Computed values

At the PW91 level, NiAs-type NiTe [P6₃/mmc] (+1% (0001) biaxial strain, out-of-plane dimension fixed) shows a wavenumber of the lowest-lying optical phonon at the Brillouin zone centre (negative if imaginary) of 40.07 cm⁻¹.

At the r2SCAN meta-GGA level, NaCl-type LaP (-3% (001) biaxial strain) (remark: doubtful) shows a density of electronic states g(E) within roughly 0.2 eV on either side of the Fermi level of 0.085 states/eV per atom.

At the RPBE level, TiCrN₂ [P3m1] (remark: doubtful: it includes the strain energy of another functional's geometry) shows a configurational energy (P3̄m1 ordering taken as zero) of -14.53 meV atom⁻¹.

According to PBE+D3(BJ), ZnB₂I₈ [P3̄m1] has a mass density of 4.351 g cm⁻³, an average nearest-neighbour interatomic distance of 2.304 Å, an a of 7.526 Å, a cell parameter along the c axis of 8.578 Å and a mean bond length between the Zn site and its 6 nearest neighbours of 2.908 Å.

At the HSE06 hybrid DFT level, CuAlO₂ [P6₃/mmc] (in the unit cell of CuGaO₂) shows a theoretical lowest direct bandgap of 4.171 eV.

According to PET-OMAD-S (machine-learned potential), AuAg₃In₂ [P6̄m2] (P = 4 GPa) has a volume of 17.8 Å^3/atom.

At the AM05 level, CoFe [Pmm2] shows a net magnetization of 2.15 Bohr magnetons per atom. Experimentally, CoFe (CuZn type, Pm-3m) has a saturation moment per atom of 2.35 μB (0 K, ordered state).

According to PET-OMAD-S (machine-learned potential), Ba₂GaNbO₆ [Pmm2] (remark: doubtful) has a modulus of rigidity (Hill average) of 93.69 GPa, an isotropic Young's modulus in the Voigt–Reuss–Hill (VRH) scheme of 232.6 GPa, a Poisson's ratio from the Hill-averaged bulk and shear moduli of 0.241, a polycrystalline longitudinal sound velocity of 6.383 km s⁻¹, an aggregate shear-wave velocity VS of 3.728 km s⁻¹ and a θD from the mean sound velocity of 521.7 K.

According to PET-MAD-S 1.6 (machine-learned potential), WTa₃SeTe₇ [Pm] (remark: doubtful: it includes the strain energy of another functional's geometry) has an enthalpy of formation of -0.37 eV atom⁻¹.

According to WC, CuAu-type CuInSe₂ (-1% (001) biaxial strain) has a volume of 24.0 Å^3/atom. When unstrained CuInSe2 (I-42d) is measured, the volume is 24.26 Å³/atom (diffraction).

According to DFT (PBEsol), BaSrPb₂O₆ [Pmma] (Pmma atomic arrangement with 33% mixed pairs) has an enthalpy of formation of -1.80 eV atom⁻¹.

At the PBE+D3(BJ) level, Sn₂S₃Se [Cm] shows a distance from selenium to the closest atom in its first coordination shell of 2.694 Å and a longest Se bond length in the first coordination shell of 2.696 Å.

According to DFT (PBE), Sn₃Si₅ [R3m] (remark: doubtful) has a density of electronic states g(E) within roughly 0.2 eV on either side of the Fermi level of 0.024 states/eV per atom.

At the SevenNet-0 (machine-learned potential) level, BaTiO₂S [Pm] (uniaxially strained by -1.6% along [010]) shows an energy difference ΔE with respect to the unstrained lattice of 1.254 meV atom⁻¹ and an applied uniaxial stress (σ > 0 for tension) of -1.381 GPa.

According to DFT (PBEsol), NbMoN₂ [Pmm2] has a volume of 10.3 Å^3/atom.

At the DFT (PBEsol) level, monoclinic GaAlO₃ (ε = +1.6% along [100], all other strain components zero) shows an average nearest-neighbour interatomic distance of 1.813 Å, a distance from oxygen to the closest atom in its first coordination shell of 1.770 Å and a longest O bond length in the first coordination shell of 2.071 Å.